* δ-SnAu [P6<sub>3</sub>/mmc]: r²SCAN+rVV10 cohesive energy 3.78 eV atom⁻¹
* monoclinic Pb<sub>3</sub>BiP<sub>3</sub>O<sub>12</sub> [Cc]: r2SCAN cohesive energy 4.97 eV atom⁻¹
* orthorhombic NiLu [Pnma]: B3LYP formation energy from the elements -0.60 eV atom⁻¹ [measured: formation enthalpy = -95 kJ/mol, or -0.49 eV per atom (give or take 0.023, by high-temperature direct synthesis calorimetry)]
* CrCl3 [C2/m]: revPBE+D3 (remark: D3 may have made this false) length of lattice vector a 5.923 Å, lattice parameter b 10.215 Å, lattice parameter c 5.997 Å, lattice angle β 108.78 deg [measured: a = 5.959, b = 10.321, c = 6.114 Å (monoclinic layered, 298 K, single crystal diffraction, on the paper's own axes)]
* tetragonal TlGaTe<sub>2</sub> (thallium gallium telluride) [I4/mcm]: vdW-DF2 length of lattice vector a 8.974 Å, lattice parameter c 7.221 Å [measured: a = 8.429 Å]
* sylvite (potassium chloride): PET-MAD, harmonic, on a structure that the potential relaxed and DFT didn't (remark: without LO-TO splitting) highest-frequency Γ mode without LO–TO splitting 147 cm^-1 [measured: highest zone-centre phonon = 145.4 cm⁻¹]
* EuF2 [Fm-3m]: revPBE+D3 net magnetization 2.33 μB per atom
* monoclinic AuRbI<sub>3</sub> [C2/m]: vdW-DF3-opt2 volume 39.4 A^3/atom [measured: volume = 40.85 Å³/atom (295 K, diffraction)]
* cubic silver molybdate: B3LYP (remark: without LO-TO splitting) highest-frequency Γ mode without LO–TO splitting 889 cm^-1 [measured: highest zone-centre phonon = 873 cm⁻¹ (powder, micro-Raman)]
* gray tin (tin): r²SCAN+D4 (remark: the same as without the splitting, since it has no polar mode) ω<sub>max</sub>(Γ) with LO-TO splitting 191 cm^-1 [measured: zone-centre LO phonon = 6 THz, or 200 cm⁻¹ (α, 90 K, inelastic neutron scattering)]
* Bi2Fe4O9 [Pbam]: PBE+D3 (remark: D3 may have made this false) spin moment per Fe atom 3.52 Bohr magnetons, spin moment per O atom 0.17 Bohr magnetons [measured: ordered moment = 3.52 μB (single crystal, for Fe, 15 K, single-crystal neutron diffraction)]
* sillenite-type TiBi<sub>12</sub>O<sub>20</sub>: rVV10 G (polycrystalline average) 31.4 GPa, polycrystalline elastic modulus E 80.0 GPa, orientation-averaged Poisson's ratio 0.275, elastic stiffness coefficient c<sub>11</sub> 120 GPa, elastic stiffness coefficient c<sub>12</sub> 28.8 GPa, elastic stiffness coefficient c<sub>13</sub> 28.8 GPa [measured: C11 = 125 GPa (295 K), C12 = 26 GPa (295 K, piezoelectric resonance)]
* monoclinic OsGe<sub>2</sub> (osmium digermanide) [C2/m]: PET-OMat (a learned potential that was trained on PBE), at its own relaxed structure and not DFT's volume 16.0 A^3/atom
* antifluorite potassium selenide: PBE formation energy from the elements -1.11 eV atom⁻¹ [measured: formation enthalpy = -373 kJ/mol (CaF2 structure (C1), 298 K)]
* La5Ge3 [P63/mcm]: r²SCAN+rVV10 cohesive energy 4.98 eV atom⁻¹
* orthopyroxene manganese metagermanate: HSEsol Debye temperature θ<sub>D</sub> 447 K [measured: Debye temperature = 230 K (orthopyroxene (enstatite type), calorimetric, from heat capacity between 15.6 and 29 K)]
* orthorhombic CuSe<sub>3</sub>Br [Pmna]: r²SCAN+rVV10 cohesive energy 2.92 eV atom⁻¹
* rock-salt magnesium sulfide: BLYP formation energy from the elements -1.54 eV atom⁻¹ [measured: formation enthalpy = -346 kJ/mol, or -1.793 eV/atom (298.15 K)]
* hedenbergite (FeCaSi<sub>2</sub>O<sub>6</sub>): revTPSS (remark: in its own antiferromagnetic order) net magnetization 0.00 μB per atom
* hexagonal Lu (lutetium) [P6<sub>3</sub>/mmc]: vdW-DF3-opt2 length of lattice vector a 3.459 Å, lattice parameter c 5.374 Å [measured: a = 3.516, c = 5.57 Å (hcp, 293 K)]
* BaY2ZnO5 [Pnma]: r²SCAN+D3 ε<sub>s</sub> 18.6 [measured: static permittivity = 15.4 (ceramic, at 10 GHz)]
* bytízite (Cu<sub>3</sub>SbSe<sub>3</sub>): r2SCAN formation energy from the elements -0.18 eV atom⁻¹ [measured: formation enthalpy = -164 kJ/mol (298 K, EMF)]
* cubic La<sub>3</sub>Te<sub>4</sub> [I-43d]: SCAN sound velocity, longitudinal 3.52 km/s, shear wave velocity 1.83 km/s, Debye temperature θ<sub>D</sub> 191 K [measured: Debye temperature = 205 K (calorimetric, low-temperature heat capacity)]
* D022 vanadium trialuminide [I4/mmm]: HSEsol length of lattice vector a 3.713 Å, lattice parameter c 8.202 Å [measured: a = 3.78, c = 8.33 Å (D0_22)]
* orthorhombic PbFeO<sub>4</sub>B [Pnma]: LAK G (polycrystalline average) 39.9 GPa, polycrystalline elastic modulus E 102 GPa, orientation-averaged Poisson's ratio 0.282, elastic stiffness coefficient c<sub>11</sub> 75.8 GPa, elastic stiffness coefficient c<sub>12</sub> 40.1 GPa, elastic stiffness coefficient c<sub>13</sub> 73.8 GPa
* Sr4V2O4(Se2O5)(SeO3)4 [Fdd2]: BEEF-vdW formation energy from the elements -1.80 eV atom⁻¹
* hcp ruthenium [P6<sub>3</sub>/mmc]: PBEsol elastic stiffness coefficient c<sub>33</sub> 710 GPa, elastic stiffness coefficient c<sub>44</sub> 206 GPa, elastic stiffness coefficient c<sub>66</sub> 212 GPa [measured: C33 = 624 GPa, C44 = 189.1 GPa, C66 = 187.4 GPa (hexagonal, single crystal, 298 K)]
* Na3As-type sodium antimonide: optB88-vdW formation energy from the elements -0.51 eV atom⁻¹ [measured: formation enthalpy = -47.2 kcal/mol (Na3Bi type, 298 K)]
* euclase (BeAlSiO<sub>5</sub>H): SCAN B<sub>0</sub> 160 GPa [measured: bulk modulus = 159 GPa (euclase, single crystal, isothermal, pressure derivative assumed 4, static compression)]
* trigonal Zn<sub>2</sub>CaN<sub>2</sub> [P-3m1], structure relaxed at the r²SCAN level: HSE06 with spin-orbit coupling computed direct gap E<sub>g</sub>^dir 1.89 eV [measured: band gap = 1.9 eV (crystalline Zn2CaN2, powder, 300 K, optical absorption)]
* cubic Laves phase Fe<sub>2</sub>Gd: BLYP spin moment per Gd atom 7.28 Bohr magnetons, spin moment per Fe atom 2.13 Bohr magnetons
* Ti<sub>2</sub>CS MAX phase: rev-vdW-DF2 length of lattice vector a 3.188 Å, lattice parameter c 11.214 Å [measured: a = 3.21, c = 11.22 Å (MAX phase)]